Computed values

| Compound | Symmetry | System | Method | Remark | Result | experiment |
|---|---|---|---|---|---|---|
| L10 AuCu | - | - | GGA-PBEsol | - | density of states within about 0.2 eV of the Fermi energy 0.300 states/eV per atom; mean Fermi speed 9.608 10⁵ m/s; polarization-averaged intraband plasma energy 8.216 eV; unscreened plasma energy in the basal plane 8.140 eV; intraband plasma frequency ωp (E ∥ c) 8.367 eV; direction-averaged resistivity scaling figure of merit (ρ0λ) 8.251 10⁻¹⁶ Ω m² | - |
| Be2Cu3Zn | P-3m1, no. 164 | - | GGA-PBEsol | - | compression modulus 148 GPa | - |
| ORb | P63/mmc, no. 194 | - | GGA-PBEsol | - | atomic volume 20.5 Å³/atom | - |
| ordered Mo0.5W0.5C | R-3m, no. 166 | - | optB88-vdW | - | atomic volume 10.5 Å³/atom | - |
| Cu3Pt | Fm-3m, no. 225 | - | r2SCAN+SOC | - | density of states within about 0.2 eV of the Fermi energy 0.311 states/eV per atom; mean Fermi speed 7.300 10⁵ m/s | - |
| NRuW | P4/nmm, no. 129 | - | PET-MAD-S 1.6 (machine-learned potential) | - | atomic volume 11.5 Å³/atom | - |
| alpha-GeTe | - | (0001)-plane biaxial strain: -0.75% | r2SCAN meta-GGA | - | strain energy per atom 0.957 meV atom⁻¹; avg. in-plane stress (+ = tension) -0.717 GPa | - |
| K3Ba | Fm-3m | - | PET-OMAD-S (machine-learned potential) | - | atomic volume 70.0 Å³/atom | - |
| B2 CdLa | - | - | DFT-LDA | without LO-TO splitting | highest optical phonon frequency at Γ 106 cm-1 | - |
| ordered Ga0.5Al0.5P | P3m1, no. 156 | - | PET-MAD-S 1.6+D3(BJ) (machine-learned potential) | - | atomic volume 20.1 Å³/atom | - |
| B2 GaRu | - | - | r2SCAN meta-GGA | - | room-temperature resistivity 10.5 micro-ohm cm | - |
| Cu2HgNi | P4/mmm, no. 123 | - | DFT-LDA | - | lowest q = 0 optical phonon frequency ν_opt (minus sign if imaginary) 106.5 cm-1 | - |
| C4HfNb2Ta | P4/mmm, no. 123 | - | GGA-PBE | - | calculated Eg 0.00 eV | - |
| Nb3Rh | Pm-3n | - | r2SCAN meta-GGA | - | λep 0.415; mean free path le of conduction electrons at room temperature 5.107 nm | - |
| Cu2PtRh | P4/mmm, no. 123 | - | GGA-PBE | - | density of states within about 0.2 eV of the Fermi energy 1.255 states/eV per atom; mean Fermi speed 2.681 10⁵ m/s; spin polarization around the Fermi energy -34.36 %; largest atomic spin magnetic moment 0.696 μB | - |
| 4H-Ag | P63/mmc, no. 194 | - | GGA-PBEsol | - | direction-averaged resistivity scaling figure of merit (ρ0λ) 8.528 10⁻¹⁶ Ω m²; in-plane ρλ product 8.411 10⁻¹⁶ Ω m²; ρλ along the c-axis 8.773 10⁻¹⁶ Ω m²; VRH Poisson's ratio 0.364; longitudinal sound velocity vl (polycrystalline) 3.930 km s⁻¹; polycrystalline transverse sound velocity 1.815 km s⁻¹ | Ag (Fm-3m): Poisson's ratio = 0.38 (298 K), longitudinal speed of sound = 3.6 km/s (approximate), transverse speed of sound = 1.61 km/s (polycrystal, 295 K) |